Task: estimate the HSE06+D3 result for trigonal GeSb4Se7 in P-3m1.
Answer: volume 24.7 Å³ per atom

Task: estimate the r2SCAN+rVV10 result for CaGa6Te10 in C2.
Answer: density 5.32 g/cm³, energy above competing phases -2 meV/atom and cohesive energy 3.24 eV/atom

Q: What does phonons alone in r2SCAN, at 300 K give for monoclinic yttrium nickel sulfide Y4NiS3 in P2/c?
A: The mean free path of electrons at 300 K in r2SCAN, with any correction for spin-orbit coupling is 4.6 nm and the phonon-limited resistivity at 300 K in r2SCAN, with any correction for spin-orbit coupling is 92.51 μΩ cm.

Task: estimate the r2SCAN+rVV10 result for monoclinic SrCe(PO4)2 in C2/m.
Answer: density 4.11 g/cm³, energy above competing phases 65 meV/atom and cohesive energy 6.06 eV/atom

Q: What does r2SCAN+rVV10 give for the (012) surface plane of orthorhombic lutetium tungsten nitride LuWN2 in Pnma?
A: The work function is 4.03 eV.

Q: What does r2SCANh give for monoclinic Zn2Sn2AsP3 in C2?
A: The volume is 23.1 Å³ per atom.

Q: What does r2SCAN+rVV10 give for HgAlSbTe in R3m?
A: The net moment is 0.00 μB per atom.

Q: What does r2SCAN meta-GGA give for Ni2Si in Pnma?
A: The energy of formation is -0.53 eV per atom.
As measured, it has a formation enthalpy of -132 kJ/mol (anti-PbCl2 type, low-temperature form, 298 K).

Q: What does r2SCAN+rVV10 give for the (010) surface of YSe5 in Cmcm?
A: The surface energy is 0.18 J/m².

Q: What does rev-vdW-DF2 give for monoclinic Rh-In compound Rh2In5 in C2/m?
A: The calculated band gap is 0.00 eV.

Q: What does r2SCAN meta-GGA give for ScTi3N4 in Pm-3m?
A: The shear modulus is 195 GPa and the Young's modulus is 472 GPa.

Task: estimate the r2SCAN meta-GGA result for monoclinic gallium titanium oxide Ga2Ti2O7 in P2_1/c.
Answer: density 4.18 g/cm³, energy above competing phases 97 meV/atom and cohesive energy 5.84 eV/atom

Task: estimate the r2SCAN+U result for monoclinic TiV(PO4)2 in C2/m.
Answer: largest atomic moment 1.52 μB and magnetisation 0.00 T

Q: What does r2SCAN meta-GGA give for orthorhombic Pr-Cu-Al compound Pr2Cu5Al5 in Pmmm?
A: The energy of formation is -0.36 eV per atom.

Q: What does r2SCAN+U give for monoclinic SrFeP2O7 in P2_1/c?
A: The net moment is 0.00 μB per atom.

Task: estimate the r2SCAN meta-GGA result for monoclinic Cu2SiSe3 in Cc.
Answer: density 5.25 g/cm³, energy above competing phases 19 meV/atom and cohesive energy 3.69 eV/atom
In the lab, it shows a density of 5.237 g/cm³ (β, monoclinic, X-ray density).

Q: What does r2SCAN+U give for 4H-barium manganese trioxide in P6_3/mmc?
A: The largest atomic moment is 2.56 μB, the magnetisation is 0.00 T and the lead of parallel spins over the best other order is -56 meV per magnetic atom.
As measured, BaMnO3 (P63cm) has an ordered moment of 1.31 μB (for Mn, at 1.7 K, by neutron diffraction, on a powder).

Task: estimate the r2SCAN meta-GGA result for rhombohedral Ca4SiO6 in R-3c.
Answer: net moment 0.00 μB per atom

Task: estimate the MPB, on r2SCAN with the gap of HSE06 result for ilmenite-type calcium metastannate.
Answer: least pitch of two waveguides at 450 nm 983 nm

Task: estimate the DFT (PBEsol) result for tetragonal V5SiB2 in I4/mcm.
Answer: density 5.79 g/cm³, energy above competing phases -31 meV/atom and states at Fermi level 0.45 per eV per atom

Task: estimate the r2SCAN meta-GGA result for tetragonal holmium manganese germanide HoMn2Ge2 in I4/mmm.
Answer: energy of formation -0.58 eV per atom

Q: What does r2SCAN meta-GGA give for tetragonal iron gallium boride Fe6Ga2B in P4/mmm?
A: The largest atomic moment is 2.75 μB, the magnetisation is 1.56 T, the size of the spin polarisation at Fermi level is 41 % and the lead of parallel spins over the best other order is 51 meV per magnetic atom.

Q: What does r2SCAN meta-GGA give for the (001) surface of Ba2SrSn2O7 in I4/mmm?
A: The surface energy is 0.53 J/m².

Task: estimate the OFR2 result for tetragonal titanium niobium carbide TiNb4C4 in I4/m.
Answer: largest atomic moment 0.11 μB, magnetisation 0.00 T and size of the spin polarisation at Fermi level 0.00 %

Task: estimate the r2SCAN meta-GGA result for Suzuki-type Na6MgBr8.
Answer: lattice thermal conductivity in its best direction at 300 K by the Boltzmann equation in r2SCAN 0.95 W/(m K)

Task: estimate the r2SCAN+rVV10 result for tetragonal copper mercury aluminum sulfide CuHg2AlS4 in I-42m.
Answer: calculated least direct gap 0.59 eV

Task: estimate the r2SCAN+U, with HSE06's ε∞ result for Ba2NiWO6 in Fm-3m.
Answer: static permittivity 19.5
Measurements on Ba(Ni0.5W0.5)O3 (alloy, Fm-3m) find a static permittivity of 18.1 (ceramic, at 8.22 GHz).

Q: What does r2SCAN+rVV10 give for TiGaGe in Cmcm?
A: The density is 6.73 g/cm³, the energy above competing phases is 15 meV/atom, the cohesive energy is 4.49 eV/atom and the states at Fermi level is 0.50 per eV per atom.

Q: What does r2SCAN+rVV10 give for tetragonal calcium tin telluride CaSn4Te5 in I4/mmm?
A: The bulk modulus is 45 GPa.

Q: What does G0W0 with spin-orbit coupling give for Sr2Nb2O7 in Cmc21?
A: The calculated band gap is 4.63 eV.
As measured, Sr2Nb2O7 (Cmc21) has a band gap of 4.0 eV (layered perovskite).

Q: What does r2SCAN+U give for monoclinic manganese vanadium oxide MnV4O12 in C2?
A: The largest atomic moment is 2.51 μB, the magnetisation is 0.00 T and the lead of parallel spins over the best other order is -1 meV per magnetic atom.

Q: What does r2SCAN meta-GGA give for the (11-1) surface plane of monoclinic lanthanum aluminum oxide La4Al2O9 in P2_1/c?
A: The ionization potential is 4.85 eV.